DFT results

* spinel zinc ferrite: revPBE+D3 spin moment at the Fe site 3.65 μ_B, spin moment at the O site 0.08 μ_B; vs experiment: ordered moment = 3 μB (single crystal, for Fe, 6 K, single-crystal neutron diffraction)
* neodymium orthoferrite (NdFeO₃): r2SCANh (remark: 4f moments left out) spin moment at the Fe site 3.93 μ_B; vs experiment: ordered moment = 4.6 μB (orthorhombic perovskite, for Fe, neutron diffraction)
* triclinic FeGe(OH)₆ [P1]: rev-vdW-DF2 spin moment at the Fe site 3.40 μ_B
* cubic LaFe₄Sb₁₂ [Im3̄]: HSE spin moment at the Fe site 2.15 μ_B